Calculated properties

Ir8Cu (I4/mmm) | DFT (r2SCAN) | N(EF) including spin-orbit coupling: 1.04 per eV per atom | E_coh (SOC): 6.04 eV per atom
Na3Fe3(PO4)4 (C2/c) | r2SCAN+U | formation enthalpy: -2.33 eV per atom
InBiNa2Se4 (No. 10) | r2SCAN+rVV10 | Vzz(Bi): 2.32 ×10²¹ V/m² | asymmetry parameter of the electric field gradient at Bi: 0.46 | magnitude of the Bi quadrupole coupling constant: 23.7 MHz | highest-frequency Bi NQR line: 3.88 MHz | Vzz(In): 0.74 ×10²¹ V/m² | asymmetry parameter of the electric field gradient at In: 0.78
CoHf2As (No. 11) | DFT (r2SCAN) | Vzz(Co): -3.97 ×10²¹ V/m² | asymmetry parameter of the electric field gradient at Co: 0.54 | magnitude of the Co quadrupole coupling constant: 40.3 MHz | highest-frequency Co NQR line: 8.38 MHz | Vzz(As): 1.32 ×10²¹ V/m² | asymmetry parameter of the electric field gradient at As: 0.38
Al9PtSr (No. 194) | DFT (r2SCAN) | real part of the dielectric function at 633 nm: -8.2 | dielectric loss factor ε″ at 633 nm wavelength: 38
SnMn2NiO6 (No. 1) | r2SCAN+U | NV (300 K): 1.2e+20 cm⁻³ | VB1–VB2 splitting in the spin channel of the VBM: 0.54 eV | E_VBM − E_VBM(opposite spin): 1.24 eV
CuZnCr4Te8 (F-43m) | r2SCAN+rVV10 | calculated band gap with SOC: 0.00 eV
Bi2GaCa2 (No. 36) | r2SCAN+rVV10 | V/N: 29.7 Å3/atom
C15H16N2O2 (P-1) | r2SCAN + SOC | spin-splitting energy ΔE (VB): 0.00 meV | valence-band spin-splitting strength αv: 0.00 eV Å | conduction-electron spin splitting: 0.00 meV | spin-splitting coefficient α for conduction electrons: 0.00 eV Å
Na2Ni(CN)4·3H2O (No. 2) | r2SCAN+rVV10 | elastic tensor component C44: 12.5 GPa | elastic tensor component C55: 4.9 GPa | elastic tensor component C66: 7.1 GPa | elastic tensor component C14: 0.2 GPa | elastic tensor component C15: 0.5 GPa | elastic tensor component C16: -0.3 GPa
C8H4Br6 (No. 15) | r2SCAN+rVV10 | avg. Bader charge (C): -0.02 e | avg. Bader charge (H): 0.09 e | avg. Bader charge (Br): -0.04 e
AlBiAg2Se4 (No. 31) | r2SCAN+rVV10 | elastic tensor component C11: 101 GPa | elastic tensor component C12: 46.1 GPa | elastic tensor component C13: 45.1 GPa | elastic tensor component C22: 44.7 GPa | elastic tensor component C23: 22.0 GPa | elastic tensor component C33: 58.7 GPa
Pt2Zr2Ca (No. 139) | DFT (r2SCAN) | Zr 4d electron count per atom (filled states): 3.2 | mean energy of the filled zirconium 4d states measured from the Fermi level: -2.58 eV | Pt 5d electron count per atom (filled states): 8.9 | mean energy of the filled platinum 5d states measured from the Fermi level: -4.33 eV
Cu3Pt4Mn2 (No. 12) | DFT (r2SCAN) | magnetization M: 0.00 μB per atom
Ni7AsP2 (No. 139) | DFT (r2SCAN) | avg. Bader charge (Ni): 0.14 e | avg. Bader charge (As): -0.25 e | avg. Bader charge (P): -0.37 e
LaPTe (No. 11) | r2SCAN+rVV10 | real part of the dielectric function at 633 nm: 11 | dielectric loss factor ε″ at 633 nm wavelength: 6.1
RhCoY2 (No. 123) | r2SCAN + SOC | μ_orb of Co (spins ∥ c): 0.054 Bohr magnetons | Co orbital magnetic moment (spin quantization axis along a): 0.052 Bohr magnetons
CoMg2La6N (No. 87) | DFT (r2SCAN) | avg. Bader charge (La): 0.91 e | avg. Bader charge (Mg): -1.01 e | avg. Bader charge (Co): -1.61 e | avg. Bader charge (N): -1.81 e
V5SiC2 (I4/mcm) | DFT (r2SCAN) | average QTAIM atomic volume of V: 9.5 Å^3 | average QTAIM atomic volume of Si: 17.3 Å^3 | average QTAIM atomic volume of C: 10.1 Å^3
Sn3SeS2 (No. 15) | r2SCAN+rVV10 | optical absorption per unit volume of a small spherical particle in water between 400 and 700 nm: 8.2 μm²/μm³ | optical absorption per unit volume of a small spherical particle in water between 700 and 1350 nm: 2.4 μm²/μm³
Ta5Sb4 (I4/m) | DFT (r2SCAN) | V/N: 21.1 Å3/atom; vs expt.: volume 20.62 Å³/atom (293 K, diffraction)
K3RbS2 (No. 115) | r2SCAN+rVV10 | formation enthalpy: -1.25 eV per atom
AuBa2Ge (No. 63) | DFT (r2SCAN) | unscreened Drude plasma frequency ħω_p: 3.05 eV | lowest bare plasma energy over all polarisations: 0.80 eV | lowest plasmon energy ħω_pl: 8.31 eV | percentage of solar radiation absorbed by an opaque slab: 55 % | T_lum (film thickness 10 nm): 48 % | hyperbolic spectral bandwidth Δ(ħω): 0.28 eV
Cd4CuNiLa2 (No. 38) | DFT (r2SCAN) | magnitude of the Cu quadrupole coupling constant: 40.4 MHz | highest-frequency Cu NQR line: 20.3 MHz